Simulation summary

[r2SCAN] VYSe4 (No. 88): volume = 25.2 Å³/atom
[HSE06] NiRh6V5 (No. 71), -2% uniaxial strain along [100]: volume = 12.9 Å³/atom
[r²SCAN+D3(BJ)] β-gallium monoselenide (No. 194), +1% uniaxial strain along [0001]: volume = 24.7 Å³/atom; vs measured: unstrained GaSe (P63/mmc): volume 24.24 Å³/atom (diffraction)
[r2SCAN] CuInSiTe4 (I-4): volume = 31.7 Å³/atom
[PBEsol] NiIrCa (No. 74): volume = 16.1 Å³/atom
[PBEsol] Fe6PtMn (No. 187) (remark: doubtful): volume = 10.7 Å³/atom
[HSE06] MgSbF5 (No. 71): volume = 14.9 Å³/atom
[r2SCAN] W2Mo2CrC5 (Cm): volume = 10.0 Å³/atom
[PET-OMAD-S+D3(BJ) (machine-learned potential)] fluorotribromomethane (CBr3F) (No. 62), at 4.5 GPa: volume = 19.6 Å³/atom
[PBEsol] SnGeSi8 (No. 44), +2% uniaxial strain along [001]: volume = 21.7 Å³/atom
[r2SCAN] Zn3Hg2MgCaS7 (No. 8), at 2 GPa: volume = 22.4 Å³/atom
[PET-MAD-S 1.6 (machine-learned potential)] Al4GaN5 (No. 87), -4.5% uniaxial strain along [100]: volume = 8.3 Å³/atom